DFT results

In the lab, BeTe (F-43m) shows a band gap of 2.7 eV (zincblende). We ran PBE0@PBE on zincblende BeTe and found that its computed band gap E$_g$ is 3.34 eV.

When VOF$_3$ (Pnc2, No. 30) (+1.5% biaxial strain in the (100) plane) is calculated with PBEsol, the computed band gap E$_g$ is 2.16 eV.

When HfZrO$_4$ (Pmmn, No. 59) is calculated with GW (G0W0@PBE), the computed band gap E$_g$ is 5.85 eV.

We ran PBE0@PBE on Cd$_6$S$_3$Se$_2$Te (P31m, No. 157) (-3% uniaxial strain along [1-100]) and found that its computed band gap E$_g$ is 1.89 eV.